{"compound": "rhombohedral PbSnSTe", "space_group": "R3m, #160", "system": "+1.2% biaxial strain in the (0001) plane", "method": "PET-OMat-S (machine-learned potential)", "volume per atom [A^3/atom]": 30}
{"compound": "hexagonal intermetallic TaAl", "space_group": "P6̄m2, #187", "method": "optB86b-vdW", "volume per atom [A^3/atom]": 17}
{"compound": "cubic intermetallic Mo₂Co", "space_group": "Fm3̄m, #225", "system": "at 1.5 GPa", "method": "LDA", "volume per atom [A^3/atom]": 15}
{"compound": "orthorhombic Te₃O₄", "space_group": "Pmmm, #47", "system": "at 8 GPa", "method": "MACE-MPA-0+D3(BJ) (machine-learned potential)", "remark": "doubtful: it relaxed to a cell whose proportions differ from the given one's by over 8%", "volume per atom [A^3/atom]": 19}
{"compound": "monoclinic sodium chromium oxide NaCrO₂", "space_group": "C2/m, #12", "method": "GGA-PBE", "volume per atom [A^3/atom]": 10}
{"compound": "orthorhombic SiO₂", "space_group": "Ama2, #40", "system": "-1% biaxial strain in the (100) plane", "measured": "unstrained SiO2 (P3221): volume = 12.58 Å³/atom (298 K, diffraction)", "method": "non-SCC DFTB (tight binding)", "volume per atom [A^3/atom]": 14}
{"compound": "tetragonal hafnium zirconium sulfide HfZrS₄", "space_group": "P4/mmm, #123", "method": "PET-MAD-S 1.6 (machine-learned potential)", "volume per atom [A^3/atom]": 20}
{"compound": "trigonal NaBSe₂", "space_group": "P3m1, #156", "method": "LDA", "volume per atom [A^3/atom]": 20}
{"compound": "thortveitite-type Mg2As2O7", "space_group": "C2/m", "system": "-2% biaxial strain in the (001) plane", "measured": "unstrained Mg2As2O7 (C2/m): volume = 11.77 Å³/atom (diffraction)", "method": "SevenNet-0 (machine-learned potential)", "volume per atom [A^3/atom]": 12}
{"compound": "hexagonal CSiO₄", "space_group": "P6̄m2, #187", "method": "GGA-PBEsol", "volume per atom [A^3/atom]": 13}
{"compound": "rhombohedral MgZn₄S₃Se₂", "space_group": "R3m, #160", "system": "+2.4% uniaxial strain along [1-100]", "method": "GGA-PBE", "volume per atom [A^3/atom]": 22}
{"compound": "rock-salt CdTe", "system": "-0.5% biaxial strain in the (001) plane", "measured": "unstrained CdTe (F-43m): volume = 34.01 Å³/atom (diffraction)", "method": "GGA-PBE", "volume per atom [A^3/atom]": 29}